At the MACE-MPA-0 (machine-learned potential) level, Co$_{4}$GeTi in No. 187 shows a volume per atom of 12 Å3/atom.
According to r²SCAN, Zn$_{3}$Cd$_{2}$MgSe$_{6}$ in No. 157 has a volume per atom of 25 Å3/atom.
According to LDA, hexagonal-diamond Ge in No. 194 (-2.4% biaxial strain parallel to (10$\bar{1}$0)) has a volume per atom of 22 Å3/atom. In experiments on unstrained Ge (Fd-3m), the volume is 22.64 Å³/atom (298 K, diffraction).
According to PBE+D3(BJ), Ga$_{2}$S$_{2}$Se in No. 164 (at 1.5 gigapascals) has a volume per atom of 22 Å3/atom.
According to RPBE, rocksalt HfC (at 3 gigapascals) has a volume per atom of 13 Å3/atom.
According to r²SCAN, cubic perovskite TiBaO$_{3}$ has a volume per atom of 13 Å3/atom. Experiment gives it a volume of 12.87 Å³/atom (diffraction).
At the PBE level, Ti$_{2}$WHf$_{2}$N$_{5}$ in No. 44 shows a volume per atom of 11 Å3/atom.
According to PET-MAD-S 1.6 (machine-learned potential), B3 MgSe has a volume per atom of 26 Å3/atom.
According to MACE-MPA-0+D3(BJ) (machine-learned potential), Y2TaNbO8 in P2 has a volume per atom of 12 Å3/atom.
At the PBEsol level, MgCdF4 in Cmmm (+1% biaxial strain in the (001) plane) shows a volume per atom of 13 Å3/atom.
According to PBEsol, VS$_{2}$ in No. 58 has a volume per atom of 16 Å3/atom.
According to PET-OMat-S (machine-learned potential), FeAl2F9 in P-3m1 (+1% biaxial strain in the (0001) plane) has a volume per atom of 13 Å3/atom.
According to PBE, PbFCl in P63/mmc (-0.5% uniaxial strain along [0001]) has a volume per atom of 22 Å3/atom. In experiments on unstrained PbFCl (P4/nmm), the volume is 20.31 Å³/atom (diffraction).
At the PBE level, TiAu2 in I4/mmm shows a volume per atom of 17 Å3/atom. As measured, it has a volume of 16.74 Å³/atom (diffraction).
According to CHGNet 0.3.0 (machine-learned potential), ScAg2In in Fm-3m has a volume per atom of 20 Å3/atom. As measured, ScAg2In (Fm-3m) has a volume of 18.97 Å³/atom (diffraction).
At the PBEsol level, K2MnF4 in I4/mmm shows a volume per atom of 16 Å3/atom.